Computed values

With GW (G0W0 from PBE), we obtain for trigonal Zn$_3$S$_2$Se [P3m1] a computed lowest direct bandgap of 2.412 eV.

Calculations on orthorhombic germanium monosulfide with HSE06@PBE yield a computed lowest direct bandgap of 1.766 eV. When it is measured, the smallest direct gap is 1.6 eV (single crystal, room-temperature absorption).